Simulation summary

Crystal & Symmetry & Case & Theory & Remark & Highest zone-center phonon [cm-1] & expt. \\
\hline
InBPAs & Pmm2 & - & PET-OMat-S (machine-learned potential) & without LO-TO splitting & 579 & - \\
CsCl-type AgLi & - & - & PBEsol & without LO-TO splitting & 340 & - \\
Be2HgCdS4 & P3m1, No. 156 & - & PBE & without LO-TO splitting & 622 & - \\
w-BN & - & under biaxial strain of +0.75% in the (0001) plane & PET-OMAD-S (machine-learned potential) & without LO-TO splitting & 1117 & unstrained BN (hexagonal, AA' stacking, P63/mmc): highest zone-centre phonon = 1366 cm⁻¹ (Raman spectroscopy) \\
CSi3 & P3m1, No. 156 & - & CHGNet 0.3.0 (machine-learned potential) & without LO-TO splitting & 679 & - \\
LaKTe2 & R-3m, No. 166 & uniaxial strain ∥ [1-100]: -3%, transverse dimensions constant & PBEsol & without LO-TO splitting & 153 & - \\
In2PAs & P-4m2, No. 115 & (110) biaxial strain, ε∥ = +1.6%, ε⊥ = 0 & GFN1-xTB (tight binding) & without LO-TO splitting & 309 & - \\
CuLiH2 & R-3m, No. 166 & initial symmetry C2/m & MACE-MPA-0 (machine-learned potential) & without LO-TO splitting & 1844 & - \\
ZnSiN2 & R3m, No. 160 & under biaxial strain of +1.6% in the (0001) plane & PET-MAD-S 1.6+D3(BJ) (machine-learned potential) & without LO-TO splitting & 1012 & - \\
ZnPbPAs & P3m1 & - & LDA & without LO-TO splitting & 300 & - \\
Al2RhRu & P4/mmm, No. 123 & -2% axial strain in the [110] direction & MACE-MPA-0 (machine-learned potential) & without LO-TO splitting & 363 & - \\
Be & P6_3/mmc, No. 194 & - & WC & without LO-TO splitting & 686 & - \\
Zn2CuIrSc4 & R-3m, No. 166 & - & PET-MAD-S 1.6 (machine-learned potential) & without LO-TO splitting & 243 & - \\
Pb2ZrHfO6 & P4/mmm & - & MACE-MPA-0 (machine-learned potential) & without LO-TO splitting & 740 & - \\
Ge2SnN4 & Cc, No. 9 & - & PBEsol & without LO-TO splitting & 833 & - \\
CsCl-type TlCa & - & sheared by +1.12% between the [001] and [110] axes & PET-OMat-S (machine-learned potential) & without LO-TO splitting & 122 & - \\
Ru7W3Ti3 & R3m, No. 160 & - & PET-OMat-S (machine-learned potential) & without LO-TO splitting & 314 & - \\
InTh2H4 & I4/mcm, No. 140 & - & PBEsol & without LO-TO splitting & 1281 & - \\
Ni4GeSi3 & Pm, No. 6 & - & MACE-MPA-0 (machine-learned potential) & without LO-TO splitting & 360 & - \\
GaIn3Te2Se2 & P3m1, No. 156 & - & PBE+D3(BJ) & without LO-TO splitting & 245 & - \\
In3PAs2 & P3m1 & -2% uniaxial strain along [0001] & PBE & without LO-TO splitting & 300 & - \\
BeCd3S3Se & R3m & - & PET-OMAD-S (machine-learned potential) & without LO-TO splitting & 596 & - \\
wurtzite GaN & P6_3mc, No. 186 & under biaxial strain of -2% in the (0001) plane & PBEsol & without LO-TO splitting & 696 & unstrained GaN (P63mc): highest zone-centre phonon = 692 cm⁻¹ (300 K, inelastic x-ray scattering) \\
Na2BaS2 & P-3m1, No. 164 & - & PBEsol & without LO-TO splitting & 220 & - \\
TaW2MoSe8 & P-6m2 & - & GFN1-xTB (tight binding) & without LO-TO splitting & 302 & - \\
GaAlNAs & P-6m2 & - & PET-OMAD-S (machine-learned potential) & without LO-TO splitting & 491 & - \\
Ga5PSb4 & R3m, No. 160 & - & PET-OMAD-S (machine-learned potential) & without LO-TO splitting & 335 & - \\
ZnPtY2 & P4/mmm, No. 123 & under biaxial strain of +0.5% in the (001) plane & SevenNet-l3i5 (machine-learned potential) & without LO-TO splitting & 175 & - \\
GaInPSb & P3m1, No. 156 & lattice parameters set to InAlPSb values & PBE & without LO-TO splitting & 312 & - \\
AlCsH4 & Cmc2_1, No. 36 & - & PET-MAD-S 1.6 (machine-learned potential) & without LO-TO splitting & 1853 & - \\
TiIrO4 & Cmmm & - & MACE-MPA-0 (machine-learned potential) & without LO-TO splitting & 664 & - \\
NbScPb2O6 & P4/mmm, No. 123 & - & MACE-MPA-0+D3(BJ) (machine-learned potential) & without LO-TO splitting & 734 & - \\